Computed values

In experiments on GaNb3 (Pm-3n), the volume is 17.21 Å³/atom (diffraction). When A15 GaNb3 is calculated with PBEsol, the cell volume per atom is 16.8 Å³ per atom.
We ran PET-OMat-S (machine-learned potential) on FePd (P4/mmm) and found that its cell volume per atom is 13.7 Å³ per atom.